{"formula": "V2W", "sg": "Fd-3m, No. 227", "case": "neutral W vacancy (Vac_W), periodic cell with 24 atoms", "xc": "MS0", "density of states within about 0.4 eV of the Fermi energy [states/eV per atom]": 0.893}
{"formula": "AuPt4Zn10", "sg": "C2/m, No. 12", "case": "neutral Au-on-Pt antisite (AuPt) (site 1 of 2), periodic cell with 45 atoms", "xc": "DFT-HSE06", "density of states within about 0.4 eV of the Fermi energy [states/eV per atom]": 0.279}
{"formula": "ClCu6O8Y", "sg": "Fm-3m, No. 225", "case": "Ni incorporated on the Cu sublattice (NiCu), sublattice concentration 1/12", "xc": "DFT-HSE06", "density of states within about 0.4 eV of the Fermi energy [states/eV per atom]": 0.346}
{"formula": "GeTe2", "sg": "I-4", "case": "Al substituting for Ge, 1 in 10", "xc": "DFT-PBEsol", "calculated electronic gap between occupied and empty levels [eV]": 0.000}
{"formula": "As2Cu2K3Na", "sg": "Pm, No. 6", "xc": "SCAN0", "calculated largest gap near EF [eV]": 2.544, "calculated electronic gap between occupied and empty levels [eV]": 2.544}
{"formula": "Al2In3P3Sb2", "sg": "R3m, No. 160", "case": "(11-20)-oriented surface, t_film = 8.4 Å", "xc": "HSEsol", "E_vac − E_VBM [eV]": 5.40}
{"formula": "GaPt6Y", "sg": "P4/mmm, No. 123", "case": "Pd incorporated on the Pt sublattice (PdPt) (next to 2 Ga, 8 Pt and 2 Y), sublattice concentration 1/24", "xc": "DFT-HSE06", "energy of substitution [eV]": 0.01}
{"formula": "half-Heusler GePtTi", "case": "Mo incorporated on the Ge sublattice (MoGe), with 25% molybdenum", "xc": "sX-LDA", "remark": "doubtful: the moment doesn't fit the electron count, so bands are partly filled on this k-mesh", "calculated electronic gap between occupied and empty levels [eV]": 0.000, "net magnetic moment of the simulation cell (spin only) [Bohr magnetons]": 2.25, "max. atomic spin moment ms [Bohr magnetons]": 2.735}
{"formula": "InSbSe3", "sg": "Pnma, No. 62", "case": "(100)-oriented surface, t_film = 10.1 Å", "xc": "DFT (LDA)", "calculated direct band gap [eV]": 0.910, "experiment": "bulk InSbSe3 (Pnma): band gap = 0.92 eV (optical measurement)"}
{"formula": "Mg4In3Ga2", "case": "(110) film, about 8 Å thick (on the ordered crystal's own axes), with Al for the outermost In", "xc": "DFT-PBEsol", "mean NN distance [Å]": 2.725, "thickness excluding van der Waals radii [Å]": 5.826, "nearest-neighbour distance from a substitution site to the rest of the slab [Å]": 2.619}
{"formula": "Co2Hf2Ir", "sg": "P4/mbm, No. 127", "xc": "DFT-PBEsol", "formation enthalpy [eV per atom]": -0.51}
{"formula": "TaNbW2Co12", "sg": "P3m1", "case": "neutral Ta-on-Co antisite (next to 8 Co, 1 Nb and 3 W), 48-atom cell, from the pure elements", "xc": "PET-OMat-S (machine-learned potential)", "E_f [eV]": 1.29}
{"formula": "Cd3S8Zn5", "sg": "Cm, No. 8", "xc": "MACE-MPA-0 (machine-learned potential)", "mean atomic volume [A^3/atom]": 22.3}
{"formula": "AlAu", "sg": "P4/nmm, No. 129", "case": "(001)-oriented surface, t_film = 10.5 Å", "xc": "WC", "remark": "doubtful", "density of states within about 0.2 eV of the Fermi energy [states/eV per atom]": 0.268}
{"formula": "Ir2La3PtSn3", "sg": "P-62m, No. 189", "xc": "v2-sregTM", "density of states within about 0.2 eV of the Fermi energy [states/eV per atom]": 0.512}
{"formula": "ZrGe2Si3N8", "sg": "Cc", "case": "neutral Ge interstitial, 28-atom cell", "xc": "DFT-HSE06", "maximum change in position of a host atom [Å]": 0.347}
{"formula": "Co2Ga3Ni", "sg": "P4/mmm, No. 123", "xc": "DFT-PBEsol", "calculated electronic band gap [eV]": 0.00}
{"formula": "Br2Cl4Rb2Ti", "sg": "I4/mmm, No. 139", "xc": "DFT-PBEsol", "mean atomic volume [A^3/atom]": 28.4}
{"formula": "AlCo3Sc2", "sg": "P6_3/mmc, No. 194", "case": "(10-10)-oriented surface, t_film = 4.3 Å", "xc": "DFT-PBEsol", "density of states within about 0.2 eV of the Fermi energy [states/eV per atom]": 1.274, "near-EF spin polarization [%]": -57.44, "max. atomic spin moment ms [Bohr magnetons]": 1.253}
{"formula": "Co2Ga2IrMn2Ni", "sg": "P-4m2, No. 115", "xc": "DFT-PBEsol", "mean atomic volume [A^3/atom]": 12.0}
{"formula": "Mg2ScY3", "sg": "P4/mmm, No. 123", "case": "(101)-oriented surface, t_film = 3.5 Å", "xc": "MACE-MPA-0 (machine-learned potential)", "surface energy σ [J/m2]": 1.06}
{"formula": "PtRh", "sg": "R-3m, No. 166", "case": "(10-11)-oriented surface, t_film = 4.7 Å", "xc": "PBEsol+DMFT", "maximum PM-phase persistent d-shell moment [Bohr magnetons]": 0.261, "largest instantaneous d-shell magnetic moment [Bohr magnetons]": 1.337, "quasiparticle mass enhancement factor m*/mb": 1.207}
{"formula": "AlGaN2", "sg": "P3m1, No. 156", "case": "(11-20)-oriented surface, t_film = 4.7 Å", "xc": "HSE06@PBE", "E_vac − E_VBM [eV]": 6.27}
{"formula": "Ag5Pt", "sg": "P-62m, No. 189", "case": "(10-10)-oriented surface, t_film = 17.0 Å", "xc": "HSE12s", "density of states within about 0.2 eV of the Fermi energy [states/eV per atom]": 0.233}
{"formula": "IrSn2", "sg": "Fm-3m, No. 225", "case": "Co incorporated on the Ir sublattice (CoIr), sublattice concentration 1/8", "xc": "DFT-PBEsol", "energy of substitution [eV]": 0.61}
{"formula": "ZrS3 (zirconium trisulphide)", "sg": "P2_1/m, No. 11", "case": "Al incorporated on the S sublattice (AlS) (site 2 of 3), sublattice concentration 1/36", "xc": "r²SCAN+D3(BJ)", "energy of substitution [eV]": 1.12}
{"formula": "kesterite copper zinc tin selenide", "case": "Sb incorporated on the Cu sublattice (SbCu) (site 1 of 2), sublattice concentration 1/8", "xc": "DFT-PBEsol", "remark": "doubtful", "energy of substitution [eV]": 2.21}
{"formula": "Ca2IrNb4Pt3", "sg": "Amm2, No. 38", "xc": "DFT-HSE06", "remark": "doubtful: it relaxed to a cell whose proportions differ from the given one's by over 8%", "density of states within about 0.4 eV of the Fermi energy [states/eV per atom]": 0.514, "ΔH_mix relative to CaNb2Ir2 (I4/mmm) and CaNb2Pt2 (I4/mmm) [meV per atom]": 0.033}
{"formula": "BiO6Ru3", "sg": "R3, No. 146", "case": "neutral H interstitial defect (H_i), periodic cell with 30 atoms", "xc": "DFT-HSE06", "density of states within about 0.4 eV of the Fermi energy [states/eV per atom]": 0.395}
{"formula": "MgC2 (magnesium dicarbide)", "sg": "P4_2/mnm, No. 136", "case": "(110)-oriented surface, t_film = 5.5 Å", "xc": "MGGAC", "E_vac − E_VBM [eV]": 6.85}
{"formula": "CMoN2Nb3", "sg": "Immm, No. 71", "case": "(100)-oriented surface, t_film = 6.5 Å", "xc": "PET-MAD-S 1.6 (machine-learned potential)", "surface energy σ [J/m2]": 1.63}
{"formula": "Ag7Cu", "sg": "P-1", "case": "neutral Cu-on-Ag antisite (site 1 of 4), 24-atom cell", "xc": "GAM", "remark": "doubtful: the k-mesh, or the interpolation on it, may be too coarse", "density of states within about 0.4 eV of the Fermi energy [states/eV per atom]": 0.247}